formula, symmetry, system, method, remark, heat of formation [eV per atom], observed
AlMn₃C, "Pm3̄m, #221", ferromagnetically ordered, DFT (LDA), doubtful: it includes the strain energy of another functional's geometry, -0.21, -
VTiGe₄, "F222, #22", -, SCAN, doubtful: it includes the strain energy of another functional's geometry, -0.33, -
PbBiO₂, "P6₃/mmc, #194", -, MACE-MPA-0 (machine-learned potential), -, -0.96, -
TiHf₂C₃, "I4/mmm, #139", -, DFT-r2SCAN, doubtful: it includes the strain energy of another functional's geometry, -1.08, -
Al₃SbPAs, "P3m1, #156", -, DFT-PBE, -, -0.37, -
ScInN₂, "P3m1, #156", -, PET-OMAD-S (machine-learned potential), -, -0.89, -
BiSbSe₄, "P6̄m2, #187", -, SCAN, doubtful: it includes the strain energy of another functional's geometry, 0.07, -
Ag2CoSn, Pm, spins ferromagnetic, DFT-PBEsol, -, 0.16, -
Ge3SSe2, P-3m1, -, LAK, doubtful: it includes the strain energy of another functional's geometry, 0.00, -
AgIn, Pm-3m, -, MACE-MPA-0 (machine-learned potential), -, 0.02, -
Si₅Ge₁₁, "P3m1, #156", -, DFT-r2SCAN, -, 0.03, -
TiVS2Se2, P3m1, -, PBE+D3(BJ), -, -0.97, -
SiGe₉, "Imm2, #44", -, DFT-PBE, -, 0.01, -
WZrYbO₆, "P4mm, #99", -, DFT-r2SCAN, -, -3.04, -
Zr₆C₅N, "P3̄m1, #164", -, vdW-DF-cx, doubtful: it includes the strain energy of another functional's geometry, -1.25, -
CuAu-ordered InCuSe₂, -, -, DFT (LDA), doubtful: it includes the strain energy of another functional's geometry, -0.39, "InCuSe2 (I-42d): formation enthalpy = -200 kJ/mol, or -0.52 eV/atom"
Ti₂TaSi₃C₆, "P3m1, #156", -, DFT-r2SCAN, doubtful: it includes the strain energy of another functional's geometry, -0.25, -
C15 Ir₂Zr, -, -, DFT-PBE, -, -0.70, -
Pb₄SnGe₅, "I4̄m2, #119", -, DFT-PBE, -, 0.21, -
VNbCrN₃, "P6̄2m, #189", -, revPBE, doubtful: it includes the strain energy of another functional's geometry, -0.97, -
Co₂Sr₁₁Si₁₀, "C2/m, #12", -, DFT-PBE, -, -0.34, -
Na₂HCl, "R3̄m, #166", -, DFT-PBEsol, -, -0.99, -
D024 HfPd3, P63/mmc, -, vdW-DF-cx, doubtful: it includes the strain energy of another functional's geometry, -0.89, "formation enthalpy = -354 kJ/mol (powder, direct synthesis calorimetry)"
Ir4GeSi, P-6m2, -, DFT-PBE, -, -0.14, -
Ti₃MgSr₄O₁₀, "I4̄m2, #119", -, DFT-PBE, -, -2.75, -
IrSrBa₂O₆, "Fm3̄m, #225", -, DFT-PBE, not the ground state, -2.09, -
Fe₂LaSrO₆, "R32, #155", -, DFT-PBE, doubtful: it includes the strain energy of another functional's geometry, -2.29, -
AlBNAs, "P6̄m2, #187", -, PBE+D3, -, -0.19, -
In₅PAs₄, "I4̄, #82", -, DFT-PBEsol, -, -0.20, -
SnC, "Imm2, #44", -, PET-OMat-S (machine-learned potential), doubtful: it includes the strain energy of another functional's geometry, 1.00, -
Pb₃C₂Ge, "I4̄m2, #119", -, DFT-PBE, -, 1.14, -
AsSb3SeTe5, Cm, -, PBE+D3(BJ), -, -0.05, -